- indium gallium sulfide (InGaS) (space group No. 157): r²SCAN+rVV10 volume 21.9 Å^3/atom
- silver zinc oxide (Ag2Zn2O5) (space group No. 33): r²SCAN+rVV10 volume 11.5 Å^3/atom
- SrY2Se4 (space group P2/c): DFT (r2SCAN) volume 30.6 Å^3/atom
- calcium aluminum tantalum oxide (CaAlTa2O6) (space group No. 47): r²SCANh volume 11.3 Å^3/atom
- HgGeBr4 (space group No. 11), non-spin-polarized: r²SCAN+rVV10 volume 31.0 Å^3/atom
- Ta2NO7 (space group P-1): r²SCAN+rVV10 volume 13.3 Å^3/atom
- YNiO(BO3) (space group No. 62): r²SCAN+U volume 11.3 Å^3/atom
- IrSbTe4 (space group No. 2): r²SCAN+rVV10 volume 29.5 Å^3/atom
- As2Te2Se (space group No. 166): r²SCAN+rVV10 volume 26.7 Å^3/atom
- Ti3WN6 (space group P2/m): DFT (r2SCAN) volume 11.7 Å^3/atom
- ZrWO4 (space group P-421m): DFT (r2SCAN) volume 12.0 Å^3/atom
- sodium nickel aluminum oxide (Na10Ni7Al12O36) (space group No. 12): DFT (r2SCAN) volume 10.0 Å^3/atom
- Sr2Ca2Ru5Os3As8 (space group No. 3): DFT (r2SCAN) volume 19.1 Å^3/atom
- ZnGe2(NH3)2(CH3)2SeS3 (space group P1): hybrid DFT (HSE06) volume 13.9 Å^3/atom
- VO2 (space group Pbcn): r²SCAN+U volume 9.8 Å^3/atom; vs experiment: VO2 (P21/c): volume 9.84 Å³/atom (diffraction)
- SrZnO (space group P4/nmm): DFT (r2SCAN) volume 17.0 Å^3/atom